First-principles data

Task: estimate the PET-OMAD-S (machine-learned potential) result for Na substituting for Sr (next to 4 Ag and 3 Ga) in Sr2AgGa [P21/m] (1 in 16).
Answer: ΔE_sub 0.7 eV

Task: estimate the HSE result for the (100) surface of MnFe3Co [Imm2] (4.8 Å film) (remark: doubtful: the cells may differ in a second way, such as a distortion that only some of them made, so their differences needn't come from the stated change).
Answer: total magnetic moment per atom 2.9 μB per atom

Task: estimate the TPSSh result for Ga incorporated on the Cd sublattice (Ga_Cd) (site 3 of 3) in Cd₃Zn₂S₃Te₂ [Cm] (1 out of 9) (remark: doubtful).
Answer: net μ_spin per cell 0.500 μB and largest local magnetic moment (spin contribution) 0.146 μB

Task: estimate the HSE result for the (010) surface of Zr2CoGe2 [C2/m] (5.9 Å film).
Answer: density of electronic states g(E) within roughly 0.2 eV on either side of the Fermi level 0.600 states/eV per atom

Task: estimate the HSE result for a sheet of Zr2TiS6.
Answer: electron affinity (EA) 5.3 eV

Task: estimate the GGA-PBEsol result for a Cs₂TeCl₄I₂(101) slab [I4/mmm] (slab thickness = 12.5 Å).
Answer: surface energy σ 0.1 J m⁻²

Task: estimate the GGA-PBEsol result for the (11-20) surface of Zr2Nb2C3 [R-3m] (8.0 Å film).
Answer: density of electronic states g(E) within roughly 0.2 eV on either side of the Fermi level 0.640 states/eV per atom

Task: estimate the HSE12s result for O incorporated on the B sublattice (O_B) (next to 5 B and 1 C) in boron carbide (B₁₃C₂) (1 out of 52).
Answer: density of electronic states g(E) within roughly 0.4 eV on either side of the Fermi level 0.119 states/eV per atom

Task: estimate the HSE result for CaPtO3 [P6322].
Answer: volume 14 Å³ per atom
In the lab, CaPtO3 (Cmcm) shows a volume of 11.40 Å³/atom (diffraction).

Q: What does GGA-PBEsol give for neutral antisite Co on the Zr sublattice (Co_Zr) in ZrCo₃Si₂ [P6/mmm] (36-atom supercell)?
A: The density of electronic states g(E) within roughly 0.4 eV on either side of the Fermi level is 0.723 states/eV per atom, the electron spin polarization in an energy window around EF is -10.22 %, the net μ_spin per cell is 1.718 μB and the largest local magnetic moment (spin contribution) is 1.480 μB.

Task: estimate the r²SCAN result for MgHg3STe3 [Pm] (remark: doubtful: it includes the strain energy of another functional's geometry).
Answer: formation enthalpy -0.4 eV atom⁻¹

Task: estimate the PET-OMAD-S (machine-learned potential) result for a neutral Sb vacancy (8-fold site) in BaCaZnSb2 [Cmc21] (30-atom cell, from the pure elements).
Answer: formation enthalpy 2.5 eV

Task: estimate the HSE result for HfTiNiSi3 [Amm2].
Answer: density of electronic states g(E) within roughly 0.2 eV on either side of the Fermi level 0.432 states/eV per atom

Q: What does GGA-PBEsol give for a Ta₅Mo₄(100) slab [I4/mmm] (slab thickness = 9.6 Å)?
A: The surface energy σ is 3.7 J m⁻².

Q: What does HSE give for a neutral Sr-site vacancy (V_Sr) in SrGeN₂ [P2₁/c] (pure-element reservoirs, 32-atom supercell)?
A: The formation enthalpy is 6.1 eV.

Task: estimate the GGA-PBEsol result for a ZrTa₂(101̄0) slab [P6₃/mmc] (slab thickness = 9.6 Å).
Answer: work function φ 3.9 eV

Task: estimate the r²SCAN result for a TaMo₁₀(110) slab [C2/m] (slab thickness = 12.4 Å).
Answer: work function φ 4.0 eV

Task: estimate the r²SCAN result for neutral antisite Ta on the Hf sublattice (Ta_Hf) (site 1 of 2) in Hf₄TaC₅ [R3̄m] (pure-element reservoirs, 30-atom supercell) (remark: doubtful).
Answer: formation enthalpy 0.7 eV

Q: What does r2SCAN+D3(BJ)-ATM give for neutral antisite Sc on the Ga sublattice (Sc_Ga) (site 1 of 2) in ScInGaN₃ [Cm] (36-atom supercell)?
A: The theoretical widest band gap in the vicinity of the Fermi level is 1.911 eV and the theoretical occupied-unoccupied gap is 1.911 eV.

Q: What does MACE-MPA-0 (machine-learned potential) give for a neutral native Pd interstitial (Pdᵢ) in PtPdSn₄ [P4/mmm] (pure-element reservoirs, 24-atom supercell)?
A: The formation enthalpy is 0.1 eV.

Q: What does r²SCAN give for P incorporated on the S sublattice (P_S) (site 1 of 6) in PbCd₅S₆ [Pm] (1 out of 12)?
A: The largest local magnetic moment (spin contribution) is 0.141 μB.

Q: What does GGA-PBEsol give for a neutral Mg vacancy (site 1 of 3) in Mg3In2SnO8 [Cm] (28-atom cell, from the pure elements)?
A: The formation enthalpy is 8.7 eV.

Task: estimate the HSE result for a Zr₂BTe(112̄0) slab [P6₃/mmc] (slab thickness = 3.6 Å).
Answer: theoretical band gap 0.0 eV

Q: What does GGA-PBEsol give for Sn substituting for Bi in In4BiTe2 [I41/amd] (1 in 4) (remark: doubtful)?
A: The ΔE_sub is 0.1 eV.

Task: estimate the GW (G0W0 from r2SCAN) result for Y incorporated on the Sc sublattice (Y_Sc) (5-fold site) in Sc₂Zn₂O₅ [R3m] (1 out of 8).
Answer: theoretical widest band gap in the vicinity of the Fermi level 4.018 eV and theoretical occupied-unoccupied gap 4.018 eV

Q: What does BEEF-vdW give for Sn substituting for Co in Mg2CrCo3S8 [R-3m] (1 in 6) (remark: not the ground state)?
A: The theoretical widest band gap in the vicinity of the Fermi level is 0.435 eV and the theoretical occupied-unoccupied gap is 0.000 eV.

Task: estimate the r²SCAN result for the (100) surface of Ti3MoIr2 [Cmmm] (4.4 Å film).
Answer: surface energy σ 2.5 J m⁻²

Task: estimate the DD-RSH-CAM result for HAlSO₅ [C2/c].
Answer: theoretical widest band gap in the vicinity of the Fermi level 11.12 eV and theoretical occupied-unoccupied gap 11.12 eV

Task: estimate the BEEF-vdW result for neutral antisite Al on the In sublattice (Al_In) in Zn₂In₃AlO₈ [R3̄m] (28-atom supercell).
Answer: theoretical widest band gap in the vicinity of the Fermi level 1.884 eV and theoretical occupied-unoccupied gap 1.884 eV

Task: estimate the r2SCAN+rVV10 result for Ni2AlP [P21/c].
Answer: density of electronic states g(E) within roughly 0.4 eV on either side of the Fermi level 0.293 states/eV per atom

Task: estimate the r²SCAN result for neutral antisite Rh on the Hf sublattice (Rh_Hf) in HfRhNiSn [F4̄3m] (32-atom supercell).
Answer: average outward breathing displacement of the defect's nearest neighbours 0.083 Å and largest atomic shift in the host crystal 0.117 Å

Q: What does GGA-PBEsol give for a Pb₂CdSeTe₂(010) slab [Imm2] (slab thickness = 12.4 Å)?
A: The surface energy σ is 0.2 J m⁻².